{"compound": "C6H12Se2", "space_group": "#2", "system": "2 GPa", "method": "HSE06+D3", "calculated energy gap [eV]": 2.6}
{"compound": "CaGeN4SiZn", "space_group": "#82", "system": "-1% (001) biaxial strain", "method": "HSE06", "strain perpendicular to the (001) plane [%]": 1.804}
{"compound": "CaZnBiSb (calcium zinc bismuth antimonide)", "space_group": "#139", "system": "+1% biaxial strain in (100), no Poisson relaxation", "method": "r²SCAN", "average nearest-neighbor distance [angstrom]": 3.022, "minimum first-shell distance around Sb [angstrom]": 2.779, "maximum first-shell Sb–neighbour separation r_max [angstrom]": 2.795}
{"compound": "intermetallic Ru7In3", "space_group": "#12", "method": "HSE12s", "DOS near EF (about ±0.2 eV) [states/eV per atom]": 0.539}
{"compound": "Y2MnS4 (yttrium manganese sulfide)", "space_group": "#227", "system": "+3% strain applied along the [001] axis", "method": "PBEsol", "net magnetic moment μ [Bohr magnetons per atom]": 0.7}
{"compound": "intermetallic TiRhCoPb", "space_group": "#216", "method": "HSE06", "remark": "not the ground state", "formation energy per atom [eV/atom]": -0.5}
{"compound": "intermetallic TiCu2Al", "space_group": "#194", "method": "RPA@r2SCAN", "formation energy per atom [eV/atom]": -0.2}
{"compound": "BrC3N", "space_group": "#11", "method": "PBEsol+D3", "calculated energy gap [eV]": 2.8}
{"compound": "C14H10Ga2Cl4O4", "space_group": "#2", "method": "r2SCAN+D4", "remark": "doubtful", "average electron effective mass [m0]": 5.82}
{"compound": "intermetallic MnAl6Sn2", "space_group": "#189", "method": "PBEsol", "net magnetic moment μ [Bohr magnetons per atom]": 0.1}
{"compound": "TiPdGe", "space_group": "P-62m", "system": "+1.6% uniaxial strain along [0001]", "method": "r²SCAN", "DOS near EF (about ±0.2 eV) [states/eV per atom]": 0.524, "strain energy [meV atom⁻¹]": 1.663, "uniaxial stress (tension positive) [GPa]": 1.798}
{"compound": "intermetallic Hf2CrMn3", "space_group": "#166", "system": "+1.2% (10-10) biaxial strain", "method": "PBEsol", "DOS near EF (about ±0.2 eV) [states/eV per atom]": 0.996, "spin polarization ratio near the Fermi energy [%]": 35.61, "highest spin moment of any atom [Bohr magnetons]": 0.948, "strain energy [meV atom⁻¹]": 3.544, "mean in-plane stress (negative in compression) [GPa]": 3.388}
{"compound": "NaCrSe2", "space_group": "P-3m1", "measured": "NaCrSe2 (R-3m): saturation moment per atom = 0.75 μB (single crystal, in a saturating field, 2 K, SQUID magnetometry)", "method": "HSE06", "net magnetic moment μ [Bohr magnetons per atom]": 0.8}
{"compound": "intermetallic VZnGa", "space_group": "#194", "system": "6 GPa", "method": "r²SCAN", "net magnetic moment μ [Bohr magnetons per atom]": 0.5}
{"compound": "intermetallic NiCu4Al2", "space_group": "#166", "method": "PBEsol", "V/N [Å³ per atom]": 12}
{"compound": "Pb3MgSe4 (lead magnesium selenide)", "space_group": "#139", "method": "r²SCAN", "average electron effective mass [m0]": 0.18}
{"compound": "intermetallic PdAl3Bi3", "space_group": "#107", "system": "constrained to the PdIn3Bi3 lattice", "method": "r²SCAN", "remark": "doubtful: a control may not isolate what it is meant to, or may not be quite as described", "average nearest-neighbor distance [angstrom]": 2.890, "mean distance between the Al site and its first-shell neighbors [angstrom]": 2.928}
{"compound": "intermetallic CoPt3", "space_group": "#129", "method": "PBEsol", "transverse elastic wave velocity in the polycrystal [km s⁻¹]": 2.065, "Debye temperature from elastic constants [K]": 287.4}
{"compound": "intermetallic Co5Ir", "space_group": "#123", "system": "-1.5% (001) biaxial strain", "method": "PBEsol", "a [angstrom]": 2.511, "c-axis lattice parameter [angstrom]": 10.44, "crystal density [g cm⁻³]": 12.29, "average nearest-neighbor distance [angstrom]": 2.453, "minimum first-shell distance around Ir [angstrom]": 2.511, "maximum first-shell Ir–neighbour separation r_max [angstrom]": 2.576}
{"compound": "Sc6In2N (scandium indium nitride)", "space_group": "#225", "system": "+3% (111) biaxial strain", "method": "r²SCAN", "calculated energy gap [eV]": 0.0}
{"compound": "AsF5H2Te", "space_group": "#4", "method": "r2SCAN+D3(BJ)", "average electron effective mass [m0]": 1.02}
{"compound": "MnPtS4", "space_group": "C2/m", "method": "PBEsol+SOC", "highest spin moment of any atom [Bohr magnetons]": 2.930, "maximum absolute local orbital moment [Bohr magnetons]": 0.008}
{"compound": "intermetallic Au2AgCu2In2", "space_group": "#12", "method": "HSE06", "calculated energy gap [eV]": 0.0}
{"compound": "potassium metaniobate", "space_group": "#99", "system": "-2% (110) biaxial strain", "measured": "unstrained KNbO3 (P4mm): volume = 12.98 Å³/atom (diffraction)", "method": "PBEsol", "V/N [Å³ per atom]": 12}
{"compound": "Cu3CS4", "space_group": "I-42m", "system": "+1% uniaxial strain along [001], other dimensions held", "method": "r2SCAN+D3(BJ)-ATM", "calculated energy gap [eV]": 0.0}
{"compound": "SrLaCd2Si2 (strontium lanthanum cadmium silicide)", "space_group": "#51", "method": "PBEsol", "DOS near EF (about ±0.4 eV) [states/eV per atom]": 0.533}
{"compound": "CsK2AsO4", "space_group": "I-42m", "method": "HSE06", "calculated energy gap [eV]": 5.2}
{"compound": "Al7P6Sb", "space_group": "Cm", "system": "at 0.5 GPa", "method": "r²SCAN", "remark": "doubtful", "average electron effective mass [m0]": 0.33}
{"compound": "STeW", "space_group": "#186", "method": "r2SCAN+rVV10", "V/N [Å³ per atom]": 21}
{"compound": "intermetallic PdAu2Sn4", "space_group": "#166", "method": "PBEsol", "V/N [Å³ per atom]": 23}
{"compound": "tin(IV) oxide", "space_group": "#87", "system": "strained +3.38% in shear between [100] and [001]", "measured": "unstrained SnO2 (P42/mnm): electron mass = 0.3 m_e (density-of-states)", "method": "PBEsol", "average electron effective mass [m0]": 0.30}
{"compound": "Ag6AsPS6", "space_group": "#146", "method": "r2SCAN+D3(BJ)", "average electron effective mass [m0]": 0.47}